Calculated properties

Ti4MoCN4 [Imm2], +2.25% uniaxial strain along [010] / GGA-PBE / near-Fermi-level density of states (DOS, window half-width ≈ 0.2 eV): 0.488 states/eV per atom / energy relative to the unstrained structure: 8.152 meV atom⁻¹ / uniaxial stress σ (positive in tension): 10.80 GPa
CrCoO3 [R3c, #161] / GGA-PBE (remark: not the ground state; doubtful) / average electron effective mass: 2.39 mₑ
Yb2Ti2O7 (ytterbium titanate) [Fd-3m, #227] / r2SCAN meta-GGA (remark: doubtful: the reference from which the result counts may be unsound) / ΔHf: -3.7 eV/atom
Ba2ZrTiO6 [P4/mmm, #123], +1.6% uniaxial strain along [001], other dimensions held / rigid-ion Morse (force field) / energy relative to the unstrained structure: 3.157 meV atom⁻¹ / uniaxial stress σ (positive in tension): 4.445 GPa
CdZnTe2 [P3m1, #156] / PBE+D3 / cell volume per atom: 32 Å³/atom
InTe (indium monotelluride) [P63/mmc, #194] / PBE+D3(BJ) / calculated energy band gap: 0.3 eV; vs observed: InTe (P63/mmc): band gap 1.8 eV (film, 2 layers, scanning tunnelling spectroscopy)
Sn3GeO8 [I-42m, #121] / HSE03 / calculated energy band gap: 2.4 eV
BiSb3Te6 [R3m, #160], -2.4% uniaxial strain along [1-100] / PBE+D3(BJ) / lattice constant a: 4.233 Å / c: 60.40 Å / density: 7.014 g/cm3 / average nearest-neighbour interatomic distance: 3.032 Å / minimum first-shell distance around Bi: 3.044 Å / longest center-to-vertex distance in the Bi coordination polyhedron: 3.228 Å
KScZr2O6 [P4/mmm] / GGA-PBE / density: 4.368 g/cm3 / average nearest-neighbour interatomic distance: 2.200 Å / lattice constant a: 4.084 Å / c: 8.262 Å / average distance from the Zr site to its 6 nearest neighbors: 2.071 Å
Ti3W2VN6 [Amm2], at 2 GPa / GGA-PBE / calculated energy band gap: 0.0 eV
Sn2SO, two-dimensional structure, +2% biaxial strain in its plane / PBE+D3(BJ) / calculated energy band gap: 1.7 eV
hexagonal Na3Bi [P63/mmc] / GGA-PBEsol / cell volume per atom: 31 Å³/atom
NaSbF4 (sodium tetrafluoroantimonate) [R-3m, #166] / PET-MAD-S 1.6 (machine-learned potential) / ΔHf: -2.6 eV/atom
Pb2HfSnO6 [Pmm2, #25], +1.2% biaxial strain in the (001) plane / CHGNet 0.3.0 (machine-learned potential) / cell volume per atom: 15 Å³/atom
Ta3VO8 [Cmmm, #65] / GGA-PBE / total magnetic moment per atom: 0.3 μB per atom
Zr2CoAg [Amm2, #38], -1.5% biaxial strain in the (010) plane / GGA-PBE / cell volume per atom: 18 Å³/atom
VNb2N3 [P-62m, #189] / GGA-PBE / ΔHf: -1.1 eV/atom
calcite-type sodium nitrate, +1.5% biaxial strain in the (11-20) plane / PET-OMAD-S (machine-learned potential) / cell volume per atom: 13 Å³/atom; vs observed: unstrained NaNO3 (R-3c): volume 12.48 Å³/atom (293 K, diffraction)
Ag (elemental silver) / PBE+SOC / near-Fermi-level density of states (DOS, window half-width ≈ 0.2 eV): 0.280 states/eV per atom / mean Fermi velocity ⟨vF⟩: 13.91 10⁵ m/s
NaLaPb2O6 [I-42m] / r2SCAN meta-GGA / cell volume per atom: 14 Å³/atom
rock-salt lithium chloride, -2% biaxial strain in the (110) plane / GW (G₀W₀@PBE) / calculated energy band gap: 9.3 eV; vs observed: unstrained LiCl (NaCl structure, Fm-3m): band gap 9.4 eV
rock-salt barium selenide / r2SCAN+D3(BJ) / calculated energy band gap: 2.3 eV; vs observed: band gap 3.6 eV
Al4Se3S [P3m1, #156], -0.8% biaxial strain in the (0001) plane / PBE+D3(BJ) / relative change in the (0001) interplanar spacing: 0.431 %
Fe2Pt3Ni3 [Cmmm, #65], at 20 GPa / GGA-PBE / cell volume per atom: 12 Å³/atom
GeSiN2O [P21, #4], +2% biaxial strain in the (100) plane / DFT-LDA / energy relative to the unstrained structure: 7.126 meV atom⁻¹ / mean in-plane normal stress in the tension-positive convention: 4.584 GPa
WSO6 [P4/mmm, #123] / PET-OMat-S (machine-learned potential) / bulk modulus K: 154 GPa
Rh4CoAl3 [P3m1] / r2SCAN meta-GGA / calculated energy band gap: 0.0 eV
KSn2AsBr2 [P-6m2, #187] / GGA-PBE / Hill-averaged shear modulus GH: 12.12 GPa / Young's modulus E in the Hill approximation: 31.69 GPa / elastic stiffness constant C11: 38.12 GPa / elastic stiffness constant C12: 21.17 GPa / elastic stiffness constant C13: 18.76 GPa / elastic stiffness constant C33: 55.33 GPa
Sn2GeSeTe2 [P3m1, #156] / GGA-PBE / lattice constant a: 4.339 Å / c: 11.00 Å / density: 5.965 g/cm3 / average nearest-neighbour interatomic distance: 2.947 Å / minimum first-shell distance around Sn: 2.895 Å / longest center-to-vertex distance in the Sn coordination polyhedron: 3.372 Å
antifluorite potassium selenide, -1.5% biaxial strain in the (001) plane / DFT-LDA / cell volume per atom: 34 Å³/atom; vs observed: unstrained K2Se (Fm-3m): volume 37.69 Å³/atom (diffraction)
Pt2GeSi [Pmc21] / PET-MAD-S 1.6 (machine-learned potential) / ΔHf: -0.6 eV/atom
InGa2YN4 [P-42m] / GGA-PBE / elastic stiffness constant C13: 111.7 GPa / elastic stiffness constant C33: 192.4 GPa / elastic stiffness constant C44: 60.15 GPa